Calculated properties

Within TM, monoclinic ZnSnMg2O4 in P2/m (remark: doubtful) is found to have a reciprocal of the direction-averaged inverse hole effective mass of 1.032 m₀.

Within PBEsol, orthorhombic VTe in Cmcm is found to have a density ρ of 7.181 g/cc, a mean nearest-neighbor separation of 2.755 angstrom, a lattice constant a of 4.191 angstrom, a lattice parameter b of 7.187 angstrom, a unit-cell edge length c of 5.482 angstrom and an average nearest-neighbor distance at the 6-coordinate Te site of 2.771 angstrom.

monoclinic CrCoLi2O4 in C2/m (+1.5% [001] uniaxial strain) was studied in HSE06, where its maximum local spin moment equals 2.822 μ_B.

Cd8SeS3Te4 in C2 was studied in PBEsol, where its V/N equals 29.6 Å³ per atom.

hexagonal Y2Mg2O5 in P63/mmc (same cell size and shape as Mg2Sc2O5) was studied in SCAN, where its electron effective mass equals 0.57 m₀.

orthorhombic SnPdCuAu in Ama2 was studied in PBEsol, where its density of states within about 0.2 eV of the Fermi energy equals 0.374 states/eV per atom.

monoclinic CmS2 in P21/m (-0.8% [001] uniaxial strain) was studied in PBEsol, where its d_max (Cm to first-shell neighbours) equals 2.887 angstrom and its strain averaged over the two transverse directions equals 0.168 %.

Within PBEsol, hexagonal Co7Ti in P-6m2 (ε_biax = +0.75% in the (0001) plane) (remark: doubtful) is found to have a strain perpendicular to the (0001) plane of -0.453 %.

rhombohedral Pd2TiZrSi2 in R3m was studied in OFR2, where its E_form equals -0.74 eV atom⁻¹.

Within LDA, rhombohedral InScS2 in R3m is found to have an E_form of -1.43 eV atom⁻¹.

Within EAM (force field), monoclinic Al5Cu2AgNi2 in C2/m (remark: doubtful: it relaxed to a cell whose proportions differ from the given one's by over 8%) is found to have a V/N of 15.9 Å³ per atom.

orthorhombic Be4CdS3Te2 in Imm2 was studied in HLE16 (remark: doubtful), where its electron effective mass equals 0.50 m₀.

orthorhombic MnSr2CdO5 in Immm was studied in LAK (remark: not the ground state), where its maximum local spin moment equals 2.809 μ_B.

rhombohedral Ga7P4As3 in R3m was studied in evGW0@PBEsol, where its calculated band gap equals 1.78 eV.

Within TASK, monoclinic NbTaK2O6 in Cm (+1% [001] uniaxial strain) (remark: doubtful) is found to have a reciprocal of the direction-averaged inverse hole effective mass of 1.666 m₀.

rhombohedral BiAu2AgBa4 in R-3m was studied in HSE06, where its calculated band gap equals 0.00 eV.

orthorhombic CuVTi in Cmmm (same cell size and shape as HfTiCu) was studied in PBEsol, where its mean nearest-neighbor separation equals 2.735 angstrom and its average nearest-neighbor distance at the 12-coordinate V site equals 2.875 angstrom.

ZnMoO3 in R3c was studied in PET-OMat-S (machine-learned potential), where its V/N equals 11.5 Å³ per atom.

Within r²SCAN, monoclinic V2Nb3Te4 in Cm is found to have a V/N of 21.4 Å³ per atom.

Y2Mo2O7 in Fd-3m (at 10 GPa) was studied in HSE06, where its maximum local spin moment equals 1.786 μ_B.

cubic AlFeLa2S6 in Fm-3m was studied in PBEsol (remark: doubtful), where its maximum local spin moment equals 1.692 μ_B.

Within r²SCAN, rhombohedral perovskite AlLaO3 (ε_biax = +2% in the (10-10) plane) is found to have a calculated band gap of 4.23 eV. As measured, unstrained AlLaO3 (R-3c) has a band gap of 5.6 eV (single crystal, optical measurement).

Within PBEsol, cubic NbAlSr2O6 in Fm-3m (+3.6% [111] uniaxial strain) is found to have a strain energy per atom of 13.15 meV/atom and a tension-positive uniaxial stress of 9.883 GPa.

Within MACE-MPA-0 (machine-learned potential), layered LiCrO2 in R-3m (+1.6% uniaxial strain along [0001]) (remark: not the ground state) is found to have a V/N of 9.4 Å³ per atom. In experiments on unstrained LiCrO2 (R-3m), the volume is 8.76 Å³/atom (diffraction).

monoclinic NiPd3Mo in C2/c was studied in PET-OMat-S (machine-learned potential) (remark: without LO-TO splitting), where its highest optical phonon frequency at Γ equals 237 cm^-1.

Within rVV10, triclinic C40H24S2 in P-1 (pressurized to 1 GPa) is found to have an electron effective mass of 0.68 m₀.

trigonal Ta2Sr3NaO9 in P-3m1 was studied in PBEsol, where its V/N equals 13.5 Å³ per atom.

orthorhombic Zr2BAs in Cmcm was studied in PBEsol, where its frequency of the lowest Γ-point optical mode (negative values denote imaginary frequencies) equals 76.72 cm^-1.

Sc5Ag4Tl in P4/mmm was studied in PET-OMat-S (machine-learned potential), where its Hill-averaged shear modulus G_H equals 25.80 GPa, its Hill-averaged Young's modulus equals 69.37 GPa, its elastic tensor component C11 equals 91.38 GPa, its elastic tensor component C12 equals 67.31 GPa, its elastic tensor component C13 equals 65.55 GPa and its elastic tensor component C33 equals 89.51 GPa.

monoclinic Y4CNS2 in P2/m was studied in HSE06, where its calculated band gap equals 0.00 eV.

Within SevenNet-0 (machine-learned potential), tetragonal Ag2UGe2 in I4/mmm is found to have a Hill-averaged shear modulus G_H of 24.42 GPa, a Hill-averaged Young's modulus of 66.64 GPa, an elastic tensor component C11 of 111.7 GPa, an elastic tensor component C12 of 75.81 GPa, an elastic tensor component C13 of 65.51 GPa and an elastic tensor component C33 of 103.2 GPa.

tetragonal NbSiSe in P4/nmm was studied in mBEEF, where its density of states within about 0.2 eV of the Fermi energy equals 0.378 states/eV per atom.